First-principles data

Formula  Space group  Theory  Result  lab value
anti-ReO3 copper nitride  -  DFT (PBEsol)  volume per atom 13.4 Å³ per atom  volume = 13.87 Å³/atom (diffraction)
orthorhombic Ag$_8$SnSe$_6$  -  rVV10  unit-cell parameter a 8.180 Å; unit-cell edge length b 7.896 Å; c-axis length 11.186 Å  a = 7.917, b = 7.822, c = 11.045 Å (diffraction, on the paper's own axes)
K (potassium)  Im$\bar{3}$m, no. 229  r²SCAN+rVV10  unit-cell parameter a 5.306 Å  a = 5.225 Å
orthorhombic calcium chloride  Pnnm, no. 58  DFT (r2SCAN)  volume per atom 28.3 Å³ per atom  volume = 28.09 Å³/atom (diffraction)